DFT results

At the PBE level, CdHgSe2 [No. 156] (uniaxial strain ε = +2.4% along [1-100]) shows an average lateral strain of -0.840 %. According to SevenNet-0 (machine-learned potential), BaAg2PAs [I4mm] has a heat of formation of -0.53 eV/atom. According to PBEsol, Pt4GeSi3 [No. 146] (in the Co4GeSi3 lattice) has a mean distance to the closest neighbouring atom of 2.287 Å and a mean bond length between the Pt site and its 13 nearest neighbours of 2.557 Å. At the PBE level, an isolated sheet of boron nitride (strained -0.75% along both in-plane axes) shows an ionization energy of 5.79 eV. At the rev-vdW-DF2 level, nickel thiophosphate [No. 12] shows a density ρ of 3.407 g/cm^3, a mean distance to the closest neighbouring atom of 2.124 Å, a unit-cell edge length a of 5.785 Å, a b of 10.02 Å, a length of lattice vector c of 6.532 Å and a β angle of the conventional unit cell of 107.0 °. In the lab, it shows a = 5.811, b = 10.089, c = 6.628 Å (monoclinic layered, on the paper's own axes). According to PBEsol, Al4SeS3 [No. 6] has a compression modulus of 31 GPa. At the r2SCAN level, Pt2Ni6GeSi7 [No. 6] shows a mean density of states in a window of roughly ±0.4 eV centred on EF of 0.279 states/eV per atom. At the r²SCAN+rVV10 level, TaVN2 [No. 174] shows a mean density of states in a window of roughly ±0.4 eV centred on EF of 0.225 states/eV per atom. At the GLLB-SC level, W3MoSe5Te3 [No. 6] (+5.4% shear, axes [010] and [001]) shows a theoretical band gap of 1.06 eV. According to PBEsol, MoCr6Co [P-6m2] has a mean density of states in a window of roughly ±0.2 eV centred on EF of 1.673 states/eV per atom. At the LDA level, Mg3SeTe2 [No. 156] shows a density ρ of 3.785 g/cm^3, a mean distance to the closest neighbouring atom of 2.645 Å, a unit-cell edge length a of 4.378 Å, a length of lattice vector c of 10.76 Å and a mean bond length between the Mg site and its 4 nearest neighbours of 2.687 Å. At the PET-MAD-S 1.6 (machine-learned potential) level, TaVS5 [No. 10] shows a compression modulus of 55 GPa. At the PW91 level, PbCd3Se4 [No. 8] (remark: doubtful: the k-points may have missed a band edge, or a crossing of bands) shows a me* of 0.33 mₑ. At the rev-vdW-DF2 level, CoCuTe3 [No. 12] (-2% (001) biaxial strain) shows a unit-cell edge length a of 6.574 Å, a b of 3.800 Å, a length of lattice vector c of 17.49 Å, a density ρ of 7.744 g/cm^3, a mean distance to the closest neighbouring atom of 2.561 Å and a shortest Co nearest-neighbour distance of 2.322 Å. According to r2SCAN, zirconium titanate [No. 65] has a theoretical band gap of 2.45 eV. Measurements on ZrTiO4 (alloy, Pbcn) find a band gap of 3.65 eV (diffuse reflectance at room temperature). According to PBE, RhCo4Ni2 [No. 160] (+1.5% (0001) biaxial strain) has a volume per atom of 11.8 Å3/atom. According to LDA, ZnHgS2 [R-3m] has a volume per atom of 17.5 Å3/atom. According to PBEsol, WSiC2 [No. 186] (at 5 GPa) has a volume per atom of 11.3 Å3/atom. According to PBE, rocksalt bismuth monoselenide (at 2 GPa) has a theoretical band gap of 0.00 eV. According to PBE, LuIn3 [No. 221] has a volume per atom of 24.6 Å3/atom. Experimentally, LuIn3 (Pm-3m) has a volume of 23.59 Å³/atom (diffraction). According to PBE, Zr3WRu2Si3 [No. 38] has a unit-cell edge length a of 3.535 Å, a b of 11.89 Å, a length of lattice vector c of 6.969 Å, a density ρ of 8.437 g/cm^3, a mean distance to the closest neighbouring atom of 2.589 Å and a shortest Ru nearest-neighbour distance of 2.442 Å. According to TPSS, iron monosilicide [No. 194] (hexagonal wurtzite as starting point) has a mean density of states in a window of roughly ±0.2 eV centred on EF of 0.886 states/eV per atom, a Fermi-surface average of vF of 3.392 10⁵ m/s, a spin polarisation near the Fermi level of -53.05 % and a maximum local spin moment of 1.720 μB. At the BLYP level, β-iron monoboride [No. 62] (+1.6% (001) biaxial strain) shows a mean density of states in a window of roughly ±0.2 eV centred on EF of 0.813 states/eV per atom, a spin polarisation near the Fermi level of -74.80 % and a maximum local spin moment of 1.202 μB. As measured, unstrained FeB (Pnma) has an ordered moment of 1.1 μB (for Fe, 4 K, magnetisation). According to PBEsol, Ga2AlP2Sb [No. 156] (remark: without LO-TO splitting) has a highest-frequency Γ mode without LO–TO splitting of 397 cm⁻¹.